First-principles data

Br$_{3}$CuIn (P2$_{1}$/c) / GGA-PBEsol / volume: 24.6 Å³ per atom
thallium(III) oxide (Tl$_{2}$O$_{3}$) (R$\bar{3}$c) / LDA / volume: 14.2 Å³ per atom; vs measured: Tl2O3 (Ia-3): volume 14.62 Å³/atom (diffraction)
InGa2N3 (Cm) / GGA-PBEsol / volume: 12.6 Å³ per atom
C$_{4}$Si$_{3}$Ta (Pm), at 3 GPa / PET-MAD-S 1.6 (machine-learned potential) / volume: 11.9 Å³ per atom
MnO$_{2}$Zn (Cm) / rigid-ion Morse (force field) (remark: doubtful: it relaxed to a cell whose proportions differ from the given one's by over 8%) / volume: 12.7 Å³ per atom
ordered Ta$_{0.5}$Nb$_{0.5}$B (Pm) / GGA-PBEsol / volume: 11.1 Å³ per atom
Mg$_{2}$Sb$_{2}$Yb (P$\bar{3}$m1), ε$_{biax}$ = -0.75% in the (0001) plane / PET-OMat-S (machine-learned potential) (remark: doubtful: it relaxed to a cell whose proportions differ from the given one's by over 8%) / volume: 26.7 Å³ per atom; vs measured: unstrained Mg2Sb2Yb (P-3m1): volume 28.24 Å³/atom (diffraction)
ordered In$_{2}$S$_{1.5}$Te$_{1.5}$ (C2/m) / r2SCAN+rVV10 / volume: 27.8 Å³ per atom
N$_{3}$Sc$_{2}$Y (P2/m) / r²SCAN / volume: 12.6 Å³ per atom
1T-titanium ditelluride (P$\bar{3}$m1) / MACE-MPA-0 (machine-learned potential) / volume: 27.9 Å³ per atom; vs measured: volume 26.76 Å³/atom (diffraction)
AgAu2Sb (R-3m), at 4.5 GPa / r²SCAN / volume: 19.1 Å³ per atom
C$_{2}$SiW (P$\bar{4}$m2) / PET-MAD-S 1.6 (machine-learned potential) / volume: 11.6 Å³ per atom
ZrWC (P42/mcm) / GGA-PBEsol / volume: 13.1 Å³ per atom
PtS$_{2}$Se$_{2}$Sn (P2/m) / LDA / volume: 21.2 Å³ per atom
ordered W$_{0.25}$Mo$_{0.75}$ (P4/mmm) / PET-MAD-S 1.6 (machine-learned potential) / volume: 15.9 Å³ per atom
diamond-cubic Ge (Fd-3m) / GGA-PBE / volume: 24.0 Å³ per atom; vs measured: volume 22.64 Å³/atom (298 K, diffraction)